Computed values

compound; space group; case; experiment; method; remark; result
Al2NP; Cm, monoclinic; under uniaxial strain of -3% in the [100] direction, other dimensions fixed; -; PBEsol; doubtful: the gap is so narrow that the bands may be crossed or inverted; calculated band-gap energy 0.12 eV
Zn2SCl2; P-3m1, trigonal; -; -; PET-OMat-S+D3(BJ) (machine-learned potential); -; "second-order elastic constant C44 11.53 GPa; Hill-averaged Poisson ratio 0.274"
Ga2AsBi; R3m, rhombohedral; fixed Ga2AsSb cell; -; PBEsol+D3(BJ); -; density of states N(E) averaged over approximately EF ± 0.2 eV 0.097 states/eV per atom
HfTi3N4Br4; Pm; -; -; HSE06+D3(BJ); -; bulk modulus B0 66 GPa
Sn7Se2Te5; C2/m, monoclinic; +3% shear, axes [100] and [010]; -; PBEsol; -; "strain energy 4.666 meV per atom; shear stress τ 1.682 GPa"
L12 TiPd3; Pm-3m, cubic; (111) plane strained biaxially by +1.5%; unstrained TiPd3 (Pm-3m): volume = 13.94 Å³/atom (diffraction); MEAM (force field); -; V/N 15.1 Å^3/atom
delafossite silver indium oxide; R-3m, rhombohedral; uniaxial strain ε = -1.2% along [1-100]; -; PBEsol; -; "strain energy 0.862 meV per atom; σ (uniaxial, tension positive) -1.568 GPa"
AgPN2; I-42d; -; -; r²SCAN; without LO-TO splitting; maximum zone-center phonon frequency (no LO-TO splitting) 1108 cm⁻¹